Simulation summary

Compound	Space group	System	observed	Theory	Remark	Result
NiAs-type BiPt	-	Pb substitutional on Bi, 1 of 16 replaced	-	DFT (PBEsol)	-	a-axis lattice constant 4.358 Å; lattice parameter c 5.484 Å; average distance from the impurity site to the 6 nearest atoms 2.866 Å; atomic volume change ΔΩ/Ω_0 -0.195 %
cubic NZr	-	S substitutional on N, 1 of 16 replaced	-	DFT (PBEsol)	-	a-axis lattice constant 4.599 Å; average distance from the impurity site to the 6 nearest atoms 2.465 Å; atomic volume change ΔΩ/Ω_0 2.986 %
tetragonal HfSe4Sn	I41/a, no. 88	-	-	DFT (PBEsol)	-	a-axis lattice constant 6.458 Å; lattice parameter c 13.75 Å; crystallographic density D_x 7.101 g/cm3; mean NN distance 2.630 Å; minimum nearest-neighbour distance 2.617 Å
orthorhombic MgO8Zn7	Amm2, no. 38	N substitutional on O (site 3 of 5), with 6.25% nitrogen	-	DFT (PBEsol)	-	a-axis lattice constant 3.209 Å; lattice parameter b 12.84 Å; lattice parameter c 9.157 Å; average distance from the impurity site to the 4 nearest atoms 1.949 Å; atomic volume change ΔΩ/Ω_0 0.067 %
tetragonal CoFePd	I4mm, no. 107	-	-	DFT (PBEsol)	-	a-axis lattice constant 2.691 Å; lattice parameter c 10.26 Å; crystallographic density D_x 9.886 g/cm3; mean NN distance 2.480 Å; minimum nearest-neighbour distance 2.404 Å
H2PbFe2As2O10	C2/m	-	a = 9.066, b = 6.286, c = 7.564 Å (X-ray structure refinement, on the paper's own axes)	DFT (PBE)	not the ground state	a-axis lattice constant 9.278 Å; lattice parameter b 6.287 Å; lattice parameter c 7.728 Å; conventional unit-cell parameter β 114.4 degrees
rhombohedral CGa4	R-3m, no. 166	-	-	DFT (PBE)	-	a-axis lattice constant 7.669 Å; lattice parameter c 17.53 Å
monoclinic Ge5N8Sn	Pm, no. 6	-	-	DFT (PBE)	-	a-axis lattice constant 8.198 Å; lattice parameter b 3.170 Å; lattice parameter c 8.283 Å
rhombohedral Bi2FeO6Sc	R3, no. 146	Cd substitutional on Fe, 1 of 4 replaced	-	DFT (PBE)	-	a-axis lattice constant 5.746 Å; lattice parameter c 14.49 Å; average distance from the impurity site to the 6 nearest atoms 2.306 Å; atomic volume change ΔΩ/Ω_0 1.736 %
cubic C3GeSi4	P-43m, no. 215	N substitutional on Ge, 1 of 4 replaced	-	DFT (PBE)	-	a-axis lattice constant 4.593 Å; average distance from the impurity site to the 4 nearest atoms 1.940 Å; atomic volume change ΔΩ/Ω_0 -5.803 %
fergusonite YNbO4	C2/c	Zr substituting for Nb, 1 in 4	-	DFT (r2SCAN)	-	a-axis lattice constant 7.133 Å; lattice parameter b 10.95 Å; lattice parameter c 5.134 Å; average distance from the impurity site to the 4 nearest atoms 2.017 Å; atomic volume change ΔΩ/Ω_0 0.768 %
AsPTa2	-	(010)-oriented film, film thickness ca. 8 Å, Miller indices {100} referred to the underlying tetragonal lattice	-	DFT (LDA)	-	a-axis lattice constant 3.328 Å; lattice parameter b 11.37 Å; mean NN distance 2.493 Å; z_max − z_min of the atomic positions 6.974 Å
Mg2Sr Laves phase	-	Ca substitutional on Sr, 1 of 12 replaced	-	DFT (PBEsol)	-	a-axis lattice constant 6.404 Å; lattice parameter c 10.21 Å; average distance from the impurity site to the 16 nearest atoms 3.740 Å; atomic volume change ΔΩ/Ω_0 -0.780 %
rhombohedral BiGaMg4	R-3m, no. 166	Pb substitutional on Bi, with 25% lead	-	DFT (PBEsol)	-	a-axis lattice constant 4.671 Å; lattice parameter c 23.43 Å; average distance from the impurity site to the 8 nearest atoms 2.944 Å; atomic volume change ΔΩ/Ω_0 -0.617 %
orthorhombic AlGa2P2Sb	Imm2, no. 44	-2.25% biaxial strain in the (001) plane, {001} in the parent tetragonal cell	-	DFT (PBEsol)	-	a-axis lattice constant 3.920 Å; lattice parameter b 3.922 Å; lattice parameter c 17.40 Å
tetragonal Cl2MgNa4Te2	I4/mmm, no. 139	-	-	DFT (PBE)	-	a-axis lattice constant 5.891 Å; lattice parameter c 13.70 Å; crystallographic density D_x 3.091 g/cm3; mean NN distance 2.796 Å; minimum nearest-neighbour distance 2.595 Å
trigonal BeSSe2Zn2	P3m1, no. 156	-	-	DFT (r2SCAN)	-	a-axis lattice constant 3.825 Å; lattice parameter c 9.441 Å; crystallographic density D_x 4.577 g/cm3; mean NN distance 2.308 Å; minimum nearest-neighbour distance 2.218 Å
GeSiN2O	Cm	Al substituting for Si, 16.7% Al	-	DFT (PBEsol)	-	a-axis lattice constant 5.693 Å; lattice parameter b 9.230 Å; lattice parameter c 5.047 Å; average distance from the impurity site to the 4 nearest atoms 1.825 Å; atomic volume change ΔΩ/Ω_0 2.571 %
rhombohedral AuMg2Sn2Zn	R3m, no. 160	Pb substitutional on Mg (4-fold site), 1 of 8 replaced	-	DFT (PBEsol)	-	a-axis lattice constant 4.558 Å; lattice parameter c 22.33 Å; average distance from the impurity site to the 4 nearest atoms 2.858 Å; atomic volume change ΔΩ/Ω_0 2.780 %
Fe2Pt3PdNi2	Cmmm	Au substituting for Pt (next to 4 Fe, 4 Ni and 4 Pt), 8.33% Au	-	DFT (PBE)	-	a-axis lattice constant 7.357 Å; lattice parameter b 7.713 Å; lattice parameter c 3.888 Å; average distance from the impurity site to the 12 nearest atoms 2.727 Å; atomic volume change ΔΩ/Ω_0 0.485 %
PbFCl-type OSZr	-	-	OSZr (phase not stated): density 4.87 g/cm³	DFT (r2SCAN)	-	a-axis lattice constant 3.601 Å; lattice parameter c 6.375 Å; crystallographic density D_x 5.595 g/cm3; mean NN distance 2.381 Å; minimum nearest-neighbour distance 2.192 Å
NbMo3Se8	Pmm2	Cl substituting for Se (site 3 of 4), 1 in 16	-	PBE+D3(BJ)	-	a-axis lattice constant 3.306 Å; lattice parameter b 12.47 Å; lattice parameter c 5.728 Å; average distance from the impurity site to the 3 nearest atoms 2.468 Å; atomic volume change ΔΩ/Ω_0 -1.439 %
CdZnW2O8	P2	-	-	DFT (PBEsol)	-	a-axis lattice constant 4.838 Å; lattice parameter b 5.843 Å; lattice parameter c 5.004 Å
orthorhombic MoNbSe8W2	Pmm2, no. 25	-	-	PBE+D3(BJ)	-	a-axis lattice constant 3.318 Å; lattice parameter b 12.63 Å; lattice parameter c 5.748 Å
SSeW	-	two-dimensional crystal	-	DFT (PBE)	-	a-axis lattice constant 3.253 Å; z_max − z_min of the atomic positions 3.250 Å
In2GaAlO6	R3	Zn substituting for Ga, 1 in 4	-	DFT (PBE)	-	a-axis lattice constant 5.267 Å; lattice parameter c 13.87 Å; average distance from the impurity site to the 6 nearest atoms 2.145 Å; atomic volume change ΔΩ/Ω_0 0.980 %
Na4Ag4SeSTe2	I4mm	-	-	DFT (PBEsol)	-	a-axis lattice constant 6.103 Å; lattice parameter c 14.53 Å
orthorhombic O2PbSn	Imma, no. 74	-	-	DFT (PBE)	-	a-axis lattice constant 5.565 Å; lattice parameter b 5.615 Å; lattice parameter c 10.64 Å; crystallographic density D_x 7.148 g/cm3; mean NN distance 2.266 Å; minimum nearest-neighbour distance 2.231 Å
MgCd	Pmma	-	a = 5 Å (oP4, on the paper's own axes)	DFT (PBE)	-	a-axis lattice constant 5.037 Å; lattice parameter b 3.300 Å; lattice parameter c 5.212 Å; crystallographic density D_x 5.241 g/cm3; mean NN distance 3.076 Å; minimum nearest-neighbour distance 3.076 Å
rhombohedral Ge3N8Si3	R3, no. 146	C substitutional on N (next to 1 Ge and 2 Si), with 6.25% carbon	-	DFT (PBEsol)	-	a-axis lattice constant 9.410 Å; lattice parameter c 5.796 Å; average distance from the impurity site to the 3 nearest atoms 1.862 Å; atomic volume change ΔΩ/Ω_0 1.105 %
PtPd3Ni2Si3	Amm2	-	-	DFT (PBEsol)	-	a-axis lattice constant 3.521 Å; lattice parameter b 10.57 Å; lattice parameter c 6.276 Å; crystallographic density D_x 10.18 g/cm3; mean NN distance 2.357 Å; Pd–neighbour distance averaged over the 11 closest atoms 2.684 Å
orthorhombic HfO2	Pca21, no. 29	-	-	DFT (PBE)	-	a-axis lattice constant 5.288 Å; lattice parameter b 5.069 Å; lattice parameter c 5.100 Å